At the r2SCAN+SOC level, intermetallic IrPb [Cmcm] shows an atomic volume of 21.0 Å³/atom. As measured, IrPb (P63/mmc) has a volume of 19.21 Å³/atom (diffraction).
According to MACE-MPA-0 (machine-learned potential), intermetallic FeMnCo2Pd8 [P-31m] has an atomic volume of 14.5 Å³/atom.
At the SOGGA level, intermetallic MnPb4 [Fmmm] (biaxially strained by +2% in the (001) plane) (remark: not the ground state; doubtful: the average over energy may be far from the value at the Fermi level itself, and can even change the other way) shows an electronic DOS in a window of about ±0.4 eV centered on the Fermi energy of 0.706 states/eV per atom.
At the MS0 level, Sn3Pb3S4Se2 [P3m1] (remark: doubtful: it includes the strain energy of another functional's geometry) shows a formation energy from the elements of -0.42 eV atom⁻¹.
At the vdW-DF-cx level, C8H10 [Pbca] (-3% biaxial strain in the (100) plane) shows a calculated Eg^dir of 5.757 eV.
At the r2SCAN level, HfFePb2O6 [Fm-3m] shows an electronic DOS in a window of about ±0.2 eV centered on the Fermi energy of 0.149 states/eV per atom, a spin polarization around the Fermi energy of 99.99 % and a largest local magnetic moment (spin contribution) of 3.479 Bohr magnetons.
According to MACE-MPA-0 (machine-learned potential), Al2Ti5C3 MAX phase has a formation energy from the elements of -0.79 eV atom⁻¹.
At the r2SCAN level, KBiF6 (potassium hexafluorobismuthate) [R-3] shows an average electron effective mass of 1.11 m₀.